Simulation summary

- NbWS₂Te₂ (P6̄m2), substitutional P impurity at the S site, doped with 25% phosphorus: rev-vdW-DF2 electronic density of states near the Fermi level (within about 0.4 eV) 0.679 states/eV per atom
- Ge₂SiC (R3m), substitutional Sb impurity at the Si site, 1 of 7 replaced: revPBE electronic density of states near the Fermi level (within about 0.4 eV) 0.178 states/eV per atom
- PdSn (Pnma), (0 1 0) slab, 7.8 Å slab: PBE electronic density of states near the Fermi level (within about 0.4 eV) 0.459 states/eV per atom
- SrFeCO2 (P4/mmm), N substituting for C, 25% N: PBEsol electronic density of states near the Fermi level (within about 0.4 eV) 0.399 states/eV per atom, DOS spin polarization near EF -28.10 %, total magnetic moment per cell 7.515 Bohr magnetons, highest spin moment of any atom 1.978 Bohr magnetons
- VPtSe₂Te₂ (Pm), substitutional N impurity at the Se site (next to 2 Pt and 1 V), 1 of 8 replaced: PBE+D3(BJ) electronic density of states near the Fermi level (within about 0.4 eV) 0.495 states/eV per atom, DOS spin polarization near EF 41.60 %, total magnetic moment per cell 3.238 Bohr magnetons, highest spin moment of any atom 0.945 Bohr magnetons
- MoGaAs (Fmm2), neutral Mo-on-As antisite defect, 27-atom simulation cell, +0.8% equibiaxial strain parallel to (110): PBEsol electronic density of states near the Fermi level (within about 0.4 eV) 0.414 states/eV per atom
- MgSnN₂ (P6̄m2), neutral N vacancy (next to 2 Mg and 3 Sn), periodic cell with 32 atoms: PBE (remark: doubtful) electronic density of states near the Fermi level (within about 0.4 eV) 0.095 states/eV per atom
- ScTaC₂ (R3̄m), neutral Ta vacancy, periodic cell with 28 atoms: PBE electronic density of states near the Fermi level (within about 0.4 eV) 0.334 states/eV per atom
- CoTe (P63/mmc), Fe substituting for Co, 25% Fe: LDA (remark: doubtful: the average over energy may be far from the value at the Fermi level itself, and can even change the other way) electronic density of states near the Fermi level (within about 0.4 eV) 0.917 states/eV per atom
- WSiGe (Pmmn), Re substituting for W (next to 6 Ge and 4 Si), 1 in 8: PBE electronic density of states near the Fermi level (within about 0.4 eV) 0.215 states/eV per atom
- HfTaN₂ (Amm2), substitutional Zr impurity at the Hf site (site 2 of 2), doped with 16.7% zirconium: PBEsol electronic density of states near the Fermi level (within about 0.4 eV) 0.318 states/eV per atom
- Sr₂MgReO₆ (Fm3̄m), substitutional F impurity at the O site, 1 of 24 replaced: r2SCAN electronic density of states near the Fermi level (within about 0.4 eV) 0.284 states/eV per atom, DOS spin polarization near EF 95.29 %, total magnetic moment per cell 5 Bohr magnetons, highest spin moment of any atom 0.663 Bohr magnetons
- Co₂B (I4/mcm): PBE electronic density of states near the Fermi level (within about 0.4 eV) 1.036 states/eV per atom, DOS spin polarization near EF -51.54 %, highest spin moment of any atom 1.099 Bohr magnetons; vs measured: ordered moment = 0.764 μB (for Co, saturation magnetization)
- post-perovskite CaIrO₃, neutral Ca vacancy, periodic cell with 30 atoms: LDA electronic density of states near the Fermi level (within about 0.4 eV) 0.550 states/eV per atom
- Zr₂CS MAX phase (P6₃/mmc), substitutional Se impurity at the S site, 1 of 8 replaced: PBEsol electronic density of states near the Fermi level (within about 0.4 eV) 0.225 states/eV per atom
- Ga₂NAs (R3m), neutral Cu interstitial defect, periodic cell with 28 atoms: PBE electronic density of states near the Fermi level (within about 0.4 eV) 0.165 states/eV per atom
- MgBi (P6̄m2), substitutional In impurity at the Bi site, biaxial ε∥ = +1% on (0001), doping level 1/18: r2SCAN electronic density of states near the Fermi level (within about 0.4 eV) 0.485 states/eV per atom
- TiN, substitutional O impurity at the N site, doped with 12.5% oxygen: LDA electronic density of states near the Fermi level (within about 0.4 eV) 0.370 states/eV per atom
- Mo₃Al₈ (C2/m), neutral Al vacancy (site 1 of 4), periodic cell with 33 atoms: r2SCAN electronic density of states near the Fermi level (within about 0.4 eV) 0.329 states/eV per atom
- breithauptite (NiSb) (P63/mmc), Sn substituting for Sb, 1 in 16: PBEsol electronic density of states near the Fermi level (within about 0.4 eV) 0.513 states/eV per atom
- D023 ZrAl₃ (I4/mmm), neutral Al vacancy (site 1 of 3), periodic cell with 40 atoms: LDA electronic density of states near the Fermi level (within about 0.4 eV) 0.329 states/eV per atom
- Sn₂MgO₃ (Cmme): LDA electronic density of states near the Fermi level (within about 0.4 eV) 0.061 states/eV per atom
- alpha-SnO (P4/nmm), substitutional F impurity at the O site, 1 of 16 replaced: r2SCAN+rVV10 electronic density of states near the Fermi level (within about 0.4 eV) 0.066 states/eV per atom
- AuCuSn₂ (P3m1), substitutional Li impurity at the Cu site (site 3 of 3), 1 of 9 replaced: WC electronic density of states near the Fermi level (within about 0.4 eV) 0.323 states/eV per atom
- HfTiN (Cmmm), Pb substituting for Hf, 12.5% Pb: PBEsol electronic density of states near the Fermi level (within about 0.4 eV) 0.524 states/eV per atom
- Si2GeSn (P3m1), neutral Sn vacancy, 36-atom cell: optB88-vdW electronic density of states near the Fermi level (within about 0.4 eV) 0.196 states/eV per atom
- CsScBr₂Cl (P4/mmm): WC+SOC electronic density of states near the Fermi level (within about 0.4 eV) 0.524 states/eV per atom
- Ta₂NbMo₄ (Fmm2), substitutional W impurity at the Mo site (site 3 of 4), doped with 25% tungsten: optB88-vdW electronic density of states near the Fermi level (within about 0.4 eV) 0.657 states/eV per atom
- Si₂CGe (P3m1), neutral Ge vacancy, biaxially strained by +2% in the (0001) plane (ordered-cell indices), supercell of 36 atoms: PBEsol electronic density of states near the Fermi level (within about 0.4 eV) 0.211 states/eV per atom
- Ti3Cr2MoN6 (P-6): PBEsol (remark: doubtful) electronic density of states near the Fermi level (within about 0.4 eV) 0.367 states/eV per atom, DOS spin polarization near EF 16.39 %
- Mg3CuO4 (Pm-3m): PBEsol electronic density of states near the Fermi level (within about 0.4 eV) 0.168 states/eV per atom
- Al₄Hf₂C₅ (C2/m), substitutional N impurity at the C site (next to 5 Al), 1 of 15 replaced: PBE electronic density of states near the Fermi level (within about 0.4 eV) 0.088 states/eV per atom